Calculated properties

| Compound | Space group | Case | experiment | Theory | Remark | WF [eV] |
|---|---|---|---|---|---|---|
| Re1 S1 Te1(001) slab | F4̄3m | 5.1 Å slab | - | hybrid DFT (HSE06) | doubtful: the k-mesh, or the interpolation on it, may be too coarse | 4.99 |
| CaLi2 | I4/mmm | (100) surface, 5.7 Å film | - | PW91 | - | 2.81 |
| rock-salt CrN | Fm-3m | (110) surface, 4.3 Å film | - | DFT (PBEsol) | not the ground state | 4.64 |
| C5 Hf2 Nb1 Ti2(010) slab | Imm2 | 4.5 Å slab | - | DFT (r2SCAN) | - | 3.26 |
| 1H-CaAlSi(112̄0) slab | - | 4.2 Å slab | - | DFT (PBEsol) | - | 3.80 |
| Co1 Ge2 Ni1 Si2(112̄0) slab | R3m | 7.8 Å slab | - | DFT (PBEsol) | - | 4.92 |
| As1 Pt1 Sr1(112̄0) slab | P6₃/mmc | 8.6 Å slab | - | PW91 | - | 3.69 |
| N2 Ta1 W1(112̄0) slab | P3m1 | 9.1 Å slab | - | vdW-DF2 | - | 4.22 |
| EuCd2As2 | P-3m1 | (0001) surface, 14.2 Å film | - | DFT (PBEsol) | - | 3.37 |
| Ni1 Pt1 V1(110) slab | Pmmm | 4.3 Å slab | - | DFT (PBE) | - | 4.71 |
| O4 Ti1 W1(001) slab | P2₁/c | 7.5 Å slab | - | DFT (PBE) | - | 4.24 |
| NbMoCN | P3m1 | (11-20) surface, 5.9 Å film | - | DFT (PBE) | - | 3.76 |
| B2 NiAl | Pm-3m | (110) surface, 6.1 Å film | work function 4.81 eV (CsCl structure (B2), (110) face, photoemission low-energy cutoff) | DFT (r2SCAN) | - | 4.83 |
| Cu2 Pt1(001) slab | I4/mmm | 14.7 Å slab | - | DFT (LDA) | - | 4.78 |
| LiMgPdSn-type VFeCoAl(110) slab | - | 4.0 Å slab | - | DFT (PBEsol) | - | 4.72 |
| C1 N2 Ta2 W1(010) slab | Amm2 | 17.5 Å slab | - | DFT (PBEsol) | - | 4.27 |